crystal & symmetry & system & theory & remark & calculated electronic band gap [eV] & measured \\
\hline
CaMnTe2O8 & C2/m & - & r2SCAN0 & doubtful: the cells may differ in a second way, such as a distortion that only some of them made, so their differences needn't come from the stated change & 2.23 & - \\
Ga₂IrRu & Fm3̄m, #225 & - & DFT (LDA) & - & 0.00 & - \\
ordered In₀.₂₅Al₀.₇₅Sb & P3m1, #156 & - & PBEsol+SOC & - & 0.33 & - \\
Ni3Sn & P63/mmc & +2.4% uniaxial strain along [1-100] & DFT (r2SCAN) & - & 0.00 & unstrained Ni3Sn (P63/mmc): band gap 0 eV (a metal, no gap) \\